{"compound": "TiNa₂O₃", "space_group": "R3̄, #148", "method": "r²SCAN", "calculated least direct gap [eV]": 3.88}
{"compound": "α-SnPbF₄", "lab value": "SnPbF4 (fluorite, Fm-3m): band gap = 3.5 eV (quenched to room temperature)", "method": "HSE", "calculated least direct gap [eV]": 4.38, "calculated band gap with spin-orbit coupling [eV]": 4.13}
{"compound": "wolframite-type ScNbO4", "space_group": "P2/c", "lab value": "band gap = 4.8 eV (monoclinic wolframite-type, powder, UV-vis diffuse reflectance)", "method": "r²SCAN", "calculated least direct gap [eV]": 4.04}
{"compound": "GeSiAs₂", "space_group": "P6₃/mmc, #194", "method": "HSE", "calculated least direct gap [eV]": 1.34}
{"compound": "Zn₂TeO₃Cl₂", "space_group": "Pccn, #56", "method": "HSE", "calculated least direct gap [eV]": 5.12}
{"compound": "BaCaTe2S6", "space_group": "R3", "method": "HSE", "calculated least direct gap [eV]": 2.02, "calculated band gap with spin-orbit coupling [eV]": 1.80}
{"compound": "TlZn₂BO₃Br₂", "space_group": "R3, #146", "method": "HSE", "calculated least direct gap [eV]": 5.11}
{"compound": "TaKF₆", "space_group": "P4₂/mcm, #132", "method": "HSE", "calculated least direct gap [eV]": 8.65}
{"compound": "β-Cu2HgI4", "space_group": "I-42m", "lab value": "Cu2HgI4 (I-42m): band gap = 1.96 eV (film, optical measurement)", "method": "HSE", "calculated least direct gap [eV]": 1.79}
{"compound": "W₂LuTlO₈", "space_group": "P3̄m1, #164", "method": "r²SCAN", "calculated least direct gap [eV]": 4.95}
{"compound": "BiAgS₂", "space_group": "Fd3̄m, #227", "method": "HSE", "calculated least direct gap [eV]": 2.30}
{"compound": "barium monoferrite (Fe₂BaS₄)", "space_group": "I4/m, #87", "method": "HSE", "calculated least direct gap [eV]": 2.66}